First-principles data

At the PBE level, tetragonal ordered PbSe₀.₅S₀.₅ in P4/mmm, tetragonal (+2.4% strain applied along the [001] axis) shows a volume of 29.2 Å³/atom.

According to r²SCAN, hcp silver (under biaxial strain of +0.75% in the (112̄0) plane) has a volume of 17.5 Å³/atom. Measurements on unstrained Ag (P63/mmc) find a volume of 17.81 Å³/atom (diffraction).

At the PBEsol level, Sn2Ge3S5 in C2/m shows a volume of 20.9 Å³/atom.

According to SevenNet-0 (machine-learned potential), tetragonal NaReS₄ in I4₁/amd, tetragonal (remark: doubtful: it relaxed to a cell whose proportions differ from the given one's by over 8%) has a volume of 25.9 Å³/atom.

At the SevenNet-l3i5 (machine-learned potential) level, ScCuOTe in Pmm2 (+2% biaxial strain in the (001) plane) shows a volume of 19.4 Å³/atom.

According to PET-OMat-S (machine-learned potential), HfSi2CGe2 in Imm2 has a volume of 18.7 Å³/atom.

At the RPBE level, Pt2Si3 in P63/mmc shows a volume of 16.4 Å³/atom.

At the PET-OMAD-S (machine-learned potential) level, β′-AgZn in Pm-3m (+2% biaxial strain in the (001) plane) shows a volume of 15.2 Å³/atom. As measured, unstrained AgZn (Pm-3m) has a volume of 15.72 Å³/atom (diffraction).

According to PBEsol, tetragonal SrAg₂Si₂ in I4/mmm, tetragonal has a volume of 19.5 Å³/atom. When it is measured, the volume is 20.11 Å³/atom (diffraction).

According to CHGNet 0.3.0 (machine-learned potential), normal spinel magnesium gallate (at 6 GPa) has a volume of 10.4 Å³/atom.

According to rigid-ion Morse (force field), MgO in Fm-3m (-1.5% biaxial strain in the (111) plane) has a volume of 9.3 Å³/atom. Experimentally, unstrained MgO (Fm-3m) has a volume of 9.35 Å³/atom (300 K, diffraction).

According to PET-OMat-S (machine-learned potential), trigonal WNbAl₁₀ in P312, trigonal (-2% strain applied along the [0001] axis) has a volume of 15.7 Å³/atom.

At the PBE level, rhombohedral bismuth (at 6 GPa) shows a volume of 32.2 Å³/atom. In the lab, Bi (R-3m) at ambient pressure shows a volume of 35.07 Å³/atom (78 K, diffraction).

At the GFN1-xTB (tight binding) level, trigonal In₂Ga₅AlP₈ in P3m1, trigonal shows a volume of 23.1 Å³/atom.

At the PBE+U level, orthorhombic K₃Mn₂O₄ in Fddd, orthorhombic shows a volume of 17.2 Å³/atom.

At the PBEsol level, tetragonal Cu₂MnSnTe₄ in I4̄2m, tetragonal shows a volume of 28.1 Å³/atom.